formula & symmetry & system & functional & remark & highest-frequency Γ mode without LO–TO splitting [cm⁻¹] & measured \\
\hline
cadmium mercury zinc telluride (CdHgZnTe$_{3}$) & P3m1, no. 156 & - & PET-OMAD-S (machine-learned potential) & without LO-TO splitting & 179 & - \\
V$_{4}$C$_{2}$AsCl & P$\bar{6}$m2, no. 187 & - & SevenNet-0 (machine-learned potential) & without LO-TO splitting & 554 & - \\
zinc-blende InP & F-43m & +2% biaxial strain in the (001) plane & PET-OMat-S+D3(BJ) (machine-learned potential) & without LO-TO splitting & 292 & unstrained InP (zinc blende (B3), F-43m): highest zone-centre phonon 306.9 cm⁻¹ (confocal micro-Raman) \\
scandium tantalum bismuth oxide (Sc$_{2}$TaBiO$_{8}$) & I$\bar{4}$, no. 82 & - & PET-MAD-S 1.6 (machine-learned potential) & without LO-TO splitting & 783 & - \\